Calculated properties

In the lab, unstrained SrHgO2 (P3221) shows a volume of 20.14 Å³/atom (diffraction). SrHgO2 (R-3m, No. 166) (+1.5% biaxial strain in the (0001) plane) was studied in MACE-MPA-0 (machine-learned potential), where its V/N equals 22 A^3/atom.
GaAlN2 (R3m, No. 160) (-0.8% biaxial strain in the (0001) plane) was studied in r²SCAN, where its V/N equals 11 A^3/atom.